{"formula": "η2-AlCu", "sg": "C2/m", "case": "(100) surface, 10.9 Å film", "xc": "r2SCAN", "remark": "doubtful: it includes the strain energy of another functional's geometry", "surface energy [J/m2]": 1.68}
{"formula": "(11-20)-oriented K2HCl surface", "sg": "R-3m, no. 166", "case": "8.6 Å slab", "xc": "PBE", "distance between the film's outermost nuclei [Å]": 6.880, "shortest distance between two atoms [Å]": 2.658}
{"formula": "Pt3Co3Fe2", "sg": "P-4m2, no. 115", "case": "substitutional Cu impurity at the Fe site (next to 8 Co and 4 Pt), x_Cu = 25%", "xc": "LDA", "density of states within about 0.4 eV of the Fermi level [states/eV per atom]": 1.167, "spin polarisation near the Fermi level [%]": -32.00, "net spin moment of the cell [μB]": 19.51, "largest spin moment on one atom [μB]": 2.772}
{"formula": "AgTi2", "sg": "I4/mmm, no. 139", "xc": "PBE", "energy of formation [eV/atom]": -0.07, "lab value": "formation enthalpy -6.901 kJ/mol, or -0.02384 eV/atom (powder, direct synthesis calorimetry)"}
{"formula": "Mn2Co2AlIn3", "sg": "Fmmm", "xc": "PBE", "density [g/cm³]": 7.953, "mean distance to the nearest neighbour [Å]": 2.722, "lattice constant a [Å]": 6.551, "lattice constant b [Å]": 8.697, "lattice constant c [Å]": 8.783, "mean distance from Al to its 8 nearest neighbours [Å]": 2.731}
{"formula": "tetragonal perovskite potassium niobate", "xc": "PBEsol", "mean electronic relative permittivity": 5.802, "long-wavelength refractive index (mean over directions)": 2.409, "lab value": "KNbO3 (Amm2): electronic permittivity 4.5 (single crystal, at 1060 nm, square of refractive index at 1.06 um), refractive index 2.3"}
{"formula": "(010)-oriented WTi surface", "sg": "Cmmm, no. 65", "case": "4.5 Å slab", "xc": "PBE", "density of states within about 0.2 eV of the Fermi level [states/eV per atom]": 1.659}
{"formula": "ordered Ge0.5Si2.5N4", "sg": "Pm, no. 6", "xc": "PW91", "theoretical band gap [eV]": 3.93}